Simulation summary

Within r2SCAN-L, TiSiC2 [R3m] (at 1.5 GPa) is found to have a computed min. direct gap of 1.501 eV. Within WC, AgBiF4 [I41/amd] (+2.4% biaxial strain in the (001) plane, other dimensions held) is found to have a computed min. direct gap of 3.138 eV. LaInSe2 [Amm2] was studied in mBEEF, where its computed min. direct gap equals 0.515 eV. Within DD-r2SCANH, w-boron nitride (+0.75% shear strain between [11-20] and [1-100]) is found to have a computed min. direct gap of 10.96 eV. In the lab, BN (hexagonal (layered), P63/mmc) shows a smallest direct gap of 6.42 eV (film, 300 K, photocurrent excitation spectroscopy). Within mBEEF, Cd2Zr3O8 [C2/m] is found to have a computed min. direct gap of 4.020 eV. Ga2Al5As4Sb3 [R3m] was studied in LC-ωPBE, where its computed min. direct gap equals 4.915 eV. Within hybrid DFT (HSE06), K2SnCl2I4 [C2/m] is found to have a computed min. direct gap of 1.726 eV and a directionally averaged hole effective mass (harmonic mean) of 0.928 m0. Within DD-PBE0+SOC, CaZnOS [P63mc] is found to have a computed min. direct gap of 4.458 eV. Experimentally, it has an optical gap of 4.5 eV (the peak of the host exciton's band, not its onset, at 10 K, by luminescence excitation spectroscopy, on a powder). Within HSEsol, Ta2Nb2AsN3 [Pmm2] is found to have a computed min. direct gap of 0.769 eV. Within DFT (r2SCAN), Cu2ZnSiS3Se [Cm] is found to have a computed min. direct gap of 1.440 eV. Within r2SCAN+SOC, Li2HgSiSe4 [I-42m] is found to have a computed min. direct gap of 1.638 eV. MgZn3Te4 [P-43m] (+3% biaxial strain in the (110) plane) was studied in rSCAN, where its computed min. direct gap equals 1.461 eV. Experimentally, unstrained MgZn3Te4 (alloy, F-43m) has a band gap of 2.4 eV (UV-vis-NIR transmittance). magnesium cyanamide (MgCN2) [P6_3/mmc] (at 4.5 GPa) was studied in DD-RSH-CAM, where its computed min. direct gap equals 6.902 eV. Within evGW0@r2SCAN, Sc5C3N [P6_3mc] is found to have a computed min. direct gap of 0.627 eV. In2GaAl3P6 [C222] was studied in hybrid DFT (HSE06), where its computed min. direct gap equals 2.470 eV. Within MS1, NaLaTi2O6 [R3] (remark: doubtful) is found to have a computed min. direct gap of 2.691 eV. CdZnSi2P4 [I-4] was studied in DD-r2SCANH+SOC, where its computed min. direct gap equals 2.205 eV. trigonal AgC2N3 [P3121] was studied in r2SCAN+D4, where its computed min. direct gap equals 3.724 eV. wurtzite-derived beryllium silicon nitride was studied in DD-RSH-CAM, where its computed min. direct gap equals 7.800 eV. Within DFT (LDA), Pt2IBr3 [P1] is found to have a computed min. direct gap of 1.204 eV. SnGeO4 [Cmmm] was studied in rSCAN, where its computed min. direct gap equals 1.735 eV. BiMoN3 [Cmcm] was studied in hybrid DFT (HSE06), where its computed min. direct gap equals 1.809 eV. Within HSE06+D3, BBr3 [P63/m] is found to have a computed min. direct gap of 5.357 eV. Within HSE06+D3, beryllium sulfide (BeS) [P-3m1] (-3% biaxial strain in the (0001) plane, other dimensions held) is found to have a computed min. direct gap of 6.017 eV, a strain energy of 21.16 meV/atom and an average in-plane stress (σxx + σyy)/2 (tensile > 0) of -7.554 GPa. Within rSCAN, RbNbO3 [P4mm] is found to have a computed min. direct gap of 3.103 eV. Within SCAN, InAsO4 [Cmcm] (on the lattice of InVO4) is found to have a computed min. direct gap of 2.127 eV. GaAl3BP5 [R3m] (-1% biaxial strain in the (0001) plane) was studied in DFT (PBEsol), where its computed min. direct gap equals 0.960 eV. K3LiO2 [Ibam] was studied in hybrid DFT (HSE06), where its computed min. direct gap equals 3.157 eV. CsInTe2 [C2] was studied in SOGGA, where its computed min. direct gap equals 1.674 eV. Within DD-r2SCANH, FrBe2BO3F2 [R32] (-1% biaxial strain in the (0001) plane) is found to have a computed min. direct gap of 9.895 eV. InHCl [I4/mmm] was studied in HISS, where its computed min. direct gap equals 3.789 eV. Within hybrid DFT (HSE06), ScInSe2 [P63/mmc] (on the lattice of ScInS2) (remark: doubtful) is found to have a computed min. direct gap of 1.335 eV.